| Crystal | Symmetry | Case | Functional | Remark | Result | observed |
|---|---|---|---|---|---|---|
| GaAl<sub>5</sub>As<sub>3</sub>Sb<sub>3</sub> | Pm | neutral As antisite on the Al site (site 3 of 5), 48-site supercell | DSH | - | calculated largest energy gap near the Fermi level 1.055 eV; calculated energy gap between occupied and unoccupied states 1.055 eV | - |
| Ca<sub>4</sub>NiO<sub>6</sub> | R-3c | Co on the Ni site, substituted fraction x = 1/4 | LDA+U | doubtful: the run may have ended in a false, metastable or unconverged electronic or spin state | calculated largest energy gap near the Fermi level 1.000 eV; calculated energy gap between occupied and unoccupied states 0.000 eV | - |
| ilmenite-type zinc metastannate | R-3 | Mn on the Sn site, substituted fraction x = 1/8 | r2SCAN+rVV10 | - | calculated largest energy gap near the Fermi level 2.333 eV; calculated energy gap between occupied and unoccupied states 2.333 eV | undoped ZnSnO3 (R-3): optical gap 3.7 eV (at an unstated temperature, by optical absorption) |
| Cd2Zn2S3Se | R3m | Au substituting for Cd (site 1 of 4), 1 in 12 | HSE06 | - | calculated largest energy gap near the Fermi level 1.491 eV; calculated energy gap between occupied and unoccupied states 0.000 eV | - |
| 8H-silicon carbide | P6<sub>3</sub>mc | - | EV93 | - | calculated largest energy gap near the Fermi level 1.952 eV; calculated energy gap between occupied and unoccupied states 1.952 eV | band gap 2.8 eV (8-layer polytype, optical) |
| akimotoite (magnesium metasilicate) | R-3 | Ti on the Si site, substituted fraction x = 1/14 | HSE06 | - | calculated largest energy gap near the Fermi level 5.664 eV; calculated energy gap between occupied and unoccupied states 5.664 eV | undoped MgSiO3 (enstatite, Pbca): band gap 8.8 eV (300 K, normal-incidence specular reflectance) |
| La<sub>3</sub>CrAlS<sub>7</sub> | P6<sub>3</sub> | As on the S site (site 1 of 3), substituted fraction x = 1/14 | HISS | - | calculated largest energy gap near the Fermi level 1.149 eV; net spin magnetisation per cell 7 Bohr magnetons; largest local magnetic moment (spin contribution) 3.436 Bohr magnetons | - |
| AlGeP | P3m1 | Sn substituting for Ge (next to 1 Al and 3 Ge), 1 in 8 | MS2 | - | calculated largest energy gap near the Fermi level 0.681 eV; calculated energy gap between occupied and unoccupied states 0.681 eV | - |